crystal  space group  system  theory  remark  result  measured
Cu3S2  F-43m  -  DFT (r2SCAN)  -  magnetization M 0.0 Bohr magnetons per atom  -
SrPtGe  Pnma, #62  -  DFT (r2SCAN)  -  ΔHf -0.9 eV/atom  -
U₂ReH₆  Fm3̄m, #225  -  DFT-PBE  -  volume 11 Å^3/atom  -
NiInF4  Amm2  -  r2SCAN+U  -  volume 15 Å^3/atom  -
K₂AgCuCl₆  P2₁/c, #14  -  r2SCAN+rVV10  -  volumetric mass density 3.24 g/cm3; E_hull (compound itself excluded from the hull) 3 meV atom⁻¹; E_coh per atom 3.07 eV/atom; Fermi-level density of states 0.15 per eV per atom  -
YbP₂O₄Cl  Pmmm, #47  -  DFT (r2SCAN)  the magnetic order is undecided  magnetization M 0.1 Bohr magnetons per atom  -
Si₃(PO₄)N₃  R3m, #160  -  DFT (r2SCAN)  -  incompressibility 238 GPa  -
barium dioxide  P6₃/mmc, #194  -  hybrid DFT (HSE06)  -  computed bandgap 4.4 eV  -
NaCo₂O₄  P2₁/m, #11  element: Na  r2SCAN+U  -  mean binding energy of sodium in the compound 4.36 eV/atom; average voltage for full Na extraction 4.36 V; volume change upon sodium uptake relative to the sodium-free structure 19.8 %; ΔE vs. competing phases (all Na extracted) 187 meV atom⁻¹  -
LuZnScTe₄  C2/m, #12  -  r2SCAN+rVV10  -  volumetric mass density 6.20 g/cm3; E_hull (compound itself excluded from the hull) 68 meV atom⁻¹; E_coh per atom 4.08 eV/atom  -
molybdenum(IV) fluoride  Fmmm, #69  -  r2SCAN+U  -  ΔHf -2.6 eV/atom  -
lutetium oxide hydroxide  Pnma, #62  -  DFT-PBEsol  -  magnetization M 0.0 Bohr magnetons per atom  -
wurtzite-derived cadmium germanium nitride  -  -  an optimally tuned hybrid (PBE-based)  -  tuned amount of Fock exchange in the short range 19.6 %; WF spread Ω for the orbital used to tune the hybrid 1.59 Å²  -
Nb₅AlSn₂  I4/mcm, #140  -  DFT-PBE  -  volumetric mass density 8.11 g/cm3; E_hull (compound itself excluded from the hull) -22 meV atom⁻¹; E_coh per atom 5.82 eV/atom; Fermi-level density of states 0.62 per eV per atom  -
RbOsO3  Pn-3  -  DFT (r2SCAN)  -  ΔHf -1.4 eV/atom  -
UPd₅Al₂  I4/mmm, #139  -  DFT (r2SCAN)  the magnetic order is undecided  largest atomic magnetic moment 2.31 μ_B; Js 0.23 T; magnitude of the spin polarization at the Fermi level 66 %; energy of the lowest non-ferromagnetic order relative to the ferromagnetic state 0.0 meV per magnetic atom  -
Ag₂TcI₆  R3̄, #148  transition: Néel  r2SCAN+rVV10 fit to orders  -  Curie–Weiss temperature ΘCW from exchange parameters fitted to magnetic orderings -153 K  -
LuBC  Cmcm  -  DFT (r2SCAN)  -  ΔHf -0.6 eV/atom  -
Rb₂CuGaI₆  P1, #1  -  hybrid DFT (HSE06)  -  computed bandgap 2.4 eV  -
MnSeI  Pmmn  -  DFT (r2SCAN)  -  magnetization M 1.3 Bohr magnetons per atom  -
CsLaZnTe₃  Cmcm, #63  -  DFT-PBE  -  volume 41 Å^3/atom  volume 37.97 Å³/atom (153 K, diffraction)
TiCd  Pm3̄m, #221  without spin polarization  DFT (r2SCAN)  -  shear modulus μ 45 GPa; Young's modulus 118 GPa  -
K2CeF6  P-3m1  -  hybrid DFT (HSE06)  -  computed bandgap 5.4 eV  -
Pd₃S₄Br₂  C2/m, #12  -  optB86b-vdW  -  volume 22 Å^3/atom  -